First-principles data

1. orthorhombic CoAsS in Pmn2₁: PET-OMat-S (machine-learned potential) average volume per atom 15 Å3/atom; vs experiment: CoAsS (Pca21): volume = 14.49 Å³/atom (diffraction)
2. monoclinic Sr₂YAgSe₄ in P2/m: HSE average distance between Sr and its 6 nearest neighbours 3.094 Å
3. rhombohedral CsRb₂BiF₆ in R3, -0.5% (0001) biaxial strain: GGA-PBEsol average volume per atom 23 Å3/atom
4. Li3ScAs2 in P-3m1, on the lattice of Li3GdAs2: GGA-PBEsol lowest zone-center optical phonon frequency (negative if imaginary) 111.4 cm-1